{"formula": "BaO6BrCl", "sg": "Cc, No. 9", "case": "+0.8% biaxial strain in the (010) plane", "xc": "PBEsol", "a [Å]": 12.20, "cell length b [Å]": 7.971, "lattice parameter c [Å]": 8.474, "D_calc [g/cc]": 3.631, "mean distance to the closest neighbouring atom [Å]": 1.717, "shortest center-to-vertex distance in the Ba coordination polyhedron [Å]": 2.743}
{"formula": "GeF2", "sg": "Pnma, No. 62", "case": "+3% biaxial strain in the (010) plane, other dimensions held", "xc": "PBE+D3(BJ)", "strain energy per atom [meV atom⁻¹]": 0.669, "avg. in-plane stress (+ = tension) [GPa]": 0.736}
{"formula": "W3MoSSe7", "sg": "P3m1", "case": "-1% biaxial strain in the (0001) plane", "xc": "rev-vdW-DF2", "a [Å]": 3.252, "lattice parameter c [Å]": 26.11, "D_calc [g/cc]": 8.558, "mean distance to the closest neighbouring atom [Å]": 2.517, "shortest center-to-vertex distance in the S coordination polyhedron [Å]": 2.427, "longest S–X distance (X = first-shell neighbor) [Å]": 2.427}
{"formula": "Co2Cr3MnO8", "sg": "R-3m", "xc": "r2SCAN", "magnetic moment per atom [μB/atom]": 0.5}
{"formula": "Au2TiMoO6", "sg": "P4/mmm", "xc": "PBE", "C44 [GPa]": 28.36, "Poisson's ratio from the Hill-averaged bulk and shear moduli": 0.378, "speed of sound (longitudinal, polycrystalline) [km s⁻¹]": 5.298, "v_t (polycrystal) [km s⁻¹]": 2.348, "θ_D from the mean sound velocity [K]": 343.5}
{"formula": "CaHg5", "sg": "F-43m, No. 216", "xc": "PBE", "volume [Å³/atom]": 27}
{"formula": "ordered HgS0.6Se0.4", "sg": "R3m, No. 160", "xc": "HSEsol", "calculated electronic band gap [eV]": 0.0}
{"formula": "Rb2KAlF6", "sg": "Fm-3m, No. 225", "xc": "PBEsol+D3", "calculated electronic band gap [eV]": 6.7}
{"formula": "ordered Mg0.5Cd0.25Zn0.25O", "sg": "P3m1, No. 156", "case": "+2% biaxial strain in the (11-20) plane", "xc": "PBEsol", "lattice strain perpendicular to the (11-20) planes [%]": -2.066}
{"formula": "ordered Ge0.5Si2.5N4", "sg": "I-4, No. 82", "case": "+3% biaxial strain in the (100) plane", "xc": "r2SCAN", "volume [Å³/atom]": 10}
{"formula": "InB2Sb3", "sg": "P-6m2, No. 187", "xc": "r²SCAN+D3(BJ)", "calculated electronic band gap [eV]": 0.0}
{"formula": "forsterite (Mg2SiO4)", "sg": "Pnma, No. 62", "case": "+1.6% uniaxial strain along [100], other dimensions held", "xc": "PBEsol", "effective mass of electrons [m0]": 0.40}
{"formula": "TiSn3S7Se", "sg": "P3m1, No. 156", "case": "-0.8% uniaxial strain along [1-100]", "xc": "PBE+D3(BJ)", "avg. transverse strain ε_T [%]": 0.219}
{"formula": "Si3P4", "sg": "P63/m, No. 176", "case": "at 1 GPa", "xc": "RPBE", "volume [Å³/atom]": 22}
{"formula": "RuCoNi2Si8", "sg": "P4mm, No. 99", "xc": "PET-OMat-S (machine-learned potential)", "heat of formation [eV atom⁻¹]": -0.4}
{"formula": "InNaO", "sg": "P4/mmm", "xc": "PBE", "electronic density of states near the Fermi level (within about 0.2 eV) [states/eV per atom]": 0.222, "average Fermi velocity [10⁵ m/s]": 5.271}
{"formula": "L12 FePt3", "sg": "Pm-3m, No. 221", "xc": "PBEsol", "remark": "not the ground state; doubtful", "electronic density of states near the Fermi level (within about 0.2 eV) [states/eV per atom]": 1.155}
{"formula": "wurtzite AlSb", "sg": "P63mc", "xc": "PBEsol", "bulk elastic modulus [GPa]": 54, "measured": "AlSb (F-43m): bulk modulus 58.2 GPa"}
{"formula": "ordered Ta0.5Nb0.5N", "sg": "P-6m2, No. 187", "xc": "PBEsol", "a [Å]": 2.952, "lattice parameter c [Å]": 5.536, "D_calc [g/cc]": 12.00, "mean distance to the closest neighbouring atom [Å]": 2.194, "shortest center-to-vertex distance in the N coordination polyhedron [Å]": 2.192, "longest N–X distance (X = first-shell neighbor) [Å]": 2.199}
{"formula": "ordered W0.5Mo0.5S1.5Se0.5", "sg": "P3m1, No. 156", "case": "+2.4% biaxial strain in the (0001) plane", "xc": "GFN1-xTB (tight binding)", "remark": "doubtful: it relaxed to a cell whose proportions differ from the given one's by over 8%", "volume [Å³/atom]": 18}
{"formula": "Sn2CGe", "sg": "Pmn21, No. 31", "xc": "PET-OMAD-S (machine-learned potential)", "lowest zone-centre optic mode frequency (negative when imaginary) [cm-1]": 48.57}
{"formula": "EuMg2Sb2", "sg": "P-3m1, No. 164", "xc": "PBE", "D_calc [g/cc]": 4.987, "mean distance to the closest neighbouring atom [Å]": 2.966, "a [Å]": 4.724, "lattice parameter c [Å]": 7.651, "average nearest-neighbor distance at the 6-coordinate Eu site [Å]": 3.326, "measured": "a = 4.686, c = 7.723 Å (trigonal CaAl2Si2-type, 300 K, powder XRD)"}
{"formula": "Cs2ScTa2O8", "sg": "P4/mmm, No. 123", "xc": "SevenNet-0 (machine-learned potential)", "heat of formation [eV atom⁻¹]": -2.4}
{"formula": "CeRu2Si2", "sg": "I4/mmm", "case": "-1.5% biaxial strain in the (001) plane", "xc": "SevenNet-0 (machine-learned potential)", "lowest zone-centre optic mode frequency (negative when imaginary) [cm-1]": 84.22}
{"formula": "ScGe2SbSe5", "sg": "P3m1", "case": "-3% uniaxial strain along [1-100]", "xc": "GLLB-SC", "calculated minimum direct band gap [eV]": 0.934}
{"formula": "2H-ZnS", "case": "+2.25% uniaxial strain along [0001]", "xc": "rev-vdW-DF2", "volume [Å³/atom]": 20, "measured": "unstrained ZnS (P63mc): volume 19.81 Å³/atom (diffraction)"}
{"formula": "AuInO3", "sg": "C2/c, No. 15", "case": "-1% biaxial strain in the (010) plane", "xc": "PBE", "strain energy per atom [meV atom⁻¹]": 1.968, "avg. in-plane stress (+ = tension) [GPa]": -1.910}
{"formula": "ordered Ga0.4Al0.6P0.2Sb0.8", "sg": "R3m, No. 160", "case": "+1% biaxial strain in the (0001) plane", "xc": "PBEsol", "volume [Å³/atom]": 28}
{"formula": "SrTi2SnO6", "sg": "Fm-3m, No. 225", "xc": "PBE", "calculated electronic band gap [eV]": 1.5}
{"formula": "MnP-type FeAs", "case": "+0.75% biaxial strain in the (100) plane", "xc": "PBE", "maximum local spin moment [Bohr magnetons]": 1.236, "measured": "unstrained FeAs (orthorhombic MnP-type, Pnma): ordered moment 0.5 μB (powder, for Fe, 12 K, neutron diffraction)"}
{"formula": "Pb5Se3Te2", "sg": "C2/m", "case": "+1% biaxial strain in the (001) plane, other dimensions held", "xc": "PET-MAD-S 1.6 (machine-learned potential)", "strain energy per atom [meV atom⁻¹]": 2.089, "avg. in-plane stress (+ = tension) [GPa]": 1.017}
{"formula": "SnS2", "sg": "Fd-3m, No. 227", "xc": "HSE06@PBE", "calculated minimum direct band gap [eV]": 2.095, "measured": "SnS2 (CdI2 type (C6), P-3m1): smallest direct gap 2.88 eV (direct transition, optical absorption)"}